First-principles data

[r2SCAN meta-GGA] GaMn₅ [Cmmm], (041) facet: surface energy per unit area = 1.71 J/m^2
[r2SCAN meta-GGA] AlMg₃La₂ [R-3m]: ΔHf = -0.24 eV/atom
[G0W0@r²SCAN] InSn4Bi [C2/m]: τe at 2 eV (G₀W₀) = 11.6 fs, electron inelastic mean free path λ at 2 eV in the G0W0 approximation = 13.5 nm, electron inelastic mean free path λ at 5 eV in the G0W0 approximation = 1.63 nm, G0W0 hole lifetime at 2 eV = 8.1 fs, hole λ_inel (2 eV, G₀W₀) = 7.8 nm
[phonons at Γ and the response to a field (r²SCAN)] Y₂CSe [P6₃/mmc], temperature: 600, bands: hse06, carriers: electrons, doping: 19: zero-frequency dielectric constant ε(0) given to AMSET = 49.5, effective polar-mode energy Epo = 47 meV
[linear response in r²SCAN] ZrCu5 [F-43m]: electron-phonon coupling parameter λel-ph = 0.47
[r2SCAN meta-GGA] A15 trichromium silicide: chroma √(a*² + b*²) = 0.0, CIELAB L* = 83, a* (+ red, − green) = 0.00, CIE 1976 colour parameter b* = 0.0, lowest of the three principal plasma energies = 4.16 eV, Ep,mid/Ep,max of the three principal plasma energies = 0.97
[r2SCAN meta-GGA] AgTmSe₂ [P2₁2₁2₁]: ΔHf = -1.41 eV/atom
[r²SCAN+rVV10] Cd₃MgTe₄ [P-43m]: rigidity modulus = 13 GPa, modulus of elasticity = 36 GPa
[HSE06 hybrid DFT] Ag₃PrSe₃ [P-31m] (remark: 4f moments left out): magnetization M = 0.00 μ_B/atom
[r2SCAN meta-GGA] β-copper(I) thiocyanate [R3m], (11-20) facet: surface energy per unit area = 0.12 J/m^2
[r²SCAN+DMFT at 600 K with J = 0.5 eV and a fixed double counting, paramagnetic, with an assumed rate for phonons] GaCo₄Mn₃ [I4/mmm], j: 0.5, double counting: fixed, bands: r2scan, kelvin: 600: paramagnetic ρ_DMFT(600 K) = 89 uOhm cm, S(600 K) from paramagnetic DMFT = -12 uV/K
[r²SCAN+rVV10] rock-salt lanthanum monotelluride [Fm-3m]: ΔHf = -1.84 eV/atom [measured: formation enthalpy = -279.2 kJ/mol (298 K, Knudsen effusion mass spectrometry)]
[Boltzmann equation in r²SCAN+U] Sr3Fe2MoO9 [P-3c1], temperature: 300: mean relative phonon linewidth at room temperature (BTE, r2SCAN+U) = 5.30 %, proportion of κ_lat due to intermode phonon tunnelling at room temperature (Boltzmann transport, r²SCAN+U) = 47.51 %
[HSE06 hybrid DFT] Ba2CrNbO6 [R-3m], temperature: 300: four-phonon scattering rate normalized to the total rate for heat-carrying phonons at room temperature (BTE at the HSE06 level) = 12.5 %, cutoff MFP giving half of the total lattice thermal conductivity at room temperature by the BTE with the HSE06 hybrid functional = 20.1 nm
[DD-r²SCANH with spin-orbit coupling] GaSiTe [R-3m]: calculated bandgap = 1.43 eV
[r2SCAN meta-GGA] Ru₂MgP [Cmcm]: average volume per atom = 14.3 A^3/atom
[r²SCAN+rVV10] Tl4MgCl6 [Im-3m]: magnetization M = 0.00 μ_B/atom
[r2SCAN meta-GGA] Heusler SnTiFe₂, (331) facet: work function Φ = 4.09 eV
[HSE06 hybrid DFT] BiNaSe₂ [R-3m]: calculated minimum direct band gap = 1.83 eV
[r2SCAN meta-GGA] CaSiO3 [Imma]: magnetization M = 0.00 μ_B/atom
[HSE06 hybrid DFT] Sn₂MnCdO₆ [R3]: calculated minimum direct band gap = 1.92 eV, calculated band gap with SOC = 1.92 eV
[r²SCAN+rVV10] Al₂GaN₃ [Cmc2₁]: ΔHf = -1.35 eV/atom
[r2SCAN meta-GGA] Lu₂BaO₄ [Pnma] (remark: without LO-TO splitting): highest phonon wavenumber at q = 0 (without LO–TO splitting) = 581 cm^-1
[r2SCAN meta-GGA] CoTa₂ [I4/mcm], (112) facet, nonmagnetic calculation: surface energy per unit area = 3.01 J/m^2
[r²SCAN+U+rVV10] TiSc₂O₅ [Cmc2₁]: average volume per atom = 12.4 A^3/atom
[HSE06 hybrid DFT] Cu₃Se₂S [Cmcm]: calculated bandgap = 0.00 eV
[r²SCAN+U] MnZnAg₂O₄ [P2/m]: rigidity modulus = 40 GPa, modulus of elasticity = 111 GPa
[r²SCAN+rVV10] Zr5Sn3 [P63/mcm]: width of the hyperbolic energy window = 0.00 eV, chroma √(a*² + b*²) = 7, CIELAB L* = 77, a* (+ red, − green) = -2, CIE 1976 colour parameter b* = 7, lowest of the three principal plasma energies = 2.11 eV
[r2SCAN meta-GGA] Sn₃Ti₂Si [Pmma]: ΔHf = -0.16 eV/atom
[r2SCAN meta-GGA] In₅Cu₂Zr₄ [P2/m], (100) facet: work function Φ = 4.51 eV
[rev-vdW-DF2] tetragonal bismuth oxybromide [P4/nmm]: average volume per atom = 21.3 A^3/atom [measured: volume = 20.64 Å³/atom (diffraction)]
[r2SCAN meta-GGA] PdNb₂ [I4/mmm], (116) facet: surface energy per unit area = 2.05 J/m^2